Computed values

We ran DFT (PBE) on tetragonal CoFeNi2 (P4mm, No. 99) (uniaxial [001] strain of +2%, laterally clamped) and found that its mean distance to the closest neighbouring atom is 2.487 Å, its shortest Ni nearest-neighbour distance is 2.486 Å and its first-shell Ni bond distance (max.) is 2.543 Å.
We ran PET-OMat-S (machine-learned potential) on tetragonal SiIn (I-4m2, No. 119) (external pressure of 1.5 GPa) and found that its average volume per atom is 21.1 Å³ per atom.
We ran SCAN on hexagonal Co2Ge (P63/mmc, No. 194) and found that its DOS near EF (about ±0.2 eV) is 0.864 states/eV per atom.
When CaNiSnO4 (Pnma) is calculated with DFT (r2SCAN), the net magnetization is 0.29 Bohr magnetons per atom.
We ran DFT (PBE) on hexagonal ordered Sn0.5Ge0.5 (P63mc, No. 186) (remark: without LO-TO splitting) and found that its highest phonon wavenumber at q = 0 (without LO–TO splitting) is 222 cm⁻¹.
We ran DFT-LDA on rhombohedral KBiO2 (R-3m, No. 166) and found that its me* is 0.34 m0.
When triclinic PbSiGe2 (P1, No. 1) is calculated with revTPSS, the DOS near EF (about ±0.4 eV) is 0.119 states/eV per atom.
We ran Stillinger-Weber (force field) on rhombohedral Zn5S2SeTe2 (R3m, No. 160) and found that its average volume per atom is 23.9 Å³ per atom.
When orthorhombic SrEuAl8 (Cmmm, No. 65) ((001) in-plane biaxial strain of -1.5%) is calculated with DFT (PBE), the first-shell Eu bond distance (max.) is 3.526 Å and the strain perpendicular to the (001) plane is 1.256 %.
We ran DFT (PBE) on Mn2SeSO8 (Amm2) (-1% biaxial strain in the (001) plane) and found that its average volume per atom is 13.0 Å³ per atom.
When tetragonal Li2Cu2SeTe (P4mm, No. 99) is calculated with hybrid DFT (HSE06), the calculated energy band gap is 1.77 eV.
We ran PET-OMAD-S (machine-learned potential) on rhombohedral ordered Hf0.6Ti0.4N (R-3m, No. 166) (uniaxially strained by +1% along [0001]) and found that its strain-induced change in total energy is 0.813 meV per atom and its tension-positive uniaxial stress is 2.466 GPa.
When tetragonal TiVO4 (I-4m2, No. 119) (with the lattice vectors of TiNbO4) is calculated with DFT (PBE), the mean distance to the closest neighbouring atom is 1.988 Å and the mean distance d_avg of the 6 nearest atoms from the V site is 1.994 Å.
We ran r2SCAN+rVV10 on gamma′-Co4N and found that its DOS near EF (about ±0.2 eV) is 0.959 states/eV per atom, its spin polarization near the Fermi level is -78.78 % and its largest local spin magnetic moment μ_spin is 2.076 μB. Experiment gives Co4N (Pm-3m) an ordered moment of 1.43 μB (film, for Co, 300 K, XMCD).
When NbWS3Se (P3m1) (+1% biaxial strain in the (0001) plane) is calculated with optB88-vdW, the calculated energy band gap is 0.00 eV.
We ran DFT (PBE) on YAlN2 (R-3m) and found that its me* is 0.32 m0.
We ran DFT-LDA on trigonal Cd2SbBr (P3m1, No. 156) (external pressure of 2 GPa) and found that its DOS near EF (about ±0.4 eV) is 0.213 states/eV per atom.
When cubic Ag2O is calculated with PET-OMat-S (machine-learned potential) (remark: without LO-TO splitting), the highest phonon wavenumber at q = 0 (without LO–TO splitting) is 515 cm⁻¹. When it is measured, the highest zone-centre phonon is 540 cm⁻¹ (powder, 300 K, far-infrared absorption).
We ran DFT (PBEsol) on orthorhombic Ta2O5 (Cmmm, No. 65) (uniaxially strained by +1.5% along [100]) (remark: doubtful) and found that its me* is 0.39 m0.
When tetragonal FePdNiPt (P4/mmm, No. 123) ((001) in-plane biaxial strain of -1.2%) is calculated with MACE-MPA-0 (machine-learned potential), the strain-induced change in total energy is 3.201 meV per atom and the mean in-plane stress σ∥ (positive = tensile) is -3.189 GPa.
We ran DFT (PBE) on rock salt NaF (Fm-3m, No. 225) ((001) in-plane biaxial strain of +2%) and found that its strain-induced change in total energy is 2.990 meV per atom and its mean in-plane stress σ∥ (positive = tensile) is 1.777 GPa.
When monoclinic Zn2GeSiN4 (P21, No. 4) (+6.75% shear deformation between [001] and [010]) is calculated with DFT (PBEsol), the calculated lowest direct band-gap energy E_dir is 2.533 eV.
When rhombohedral V2CO (R-3m, No. 166) is calculated with DFT (PBE) (remark: doubtful: it includes the strain energy of another functional's geometry), the ΔHf is -1.17 eV per atom.
We ran DFT (PBEsol) on monoclinic PtPd2NiSi4 (Pm, No. 6) and found that its average volume per atom is 14.0 Å³ per atom.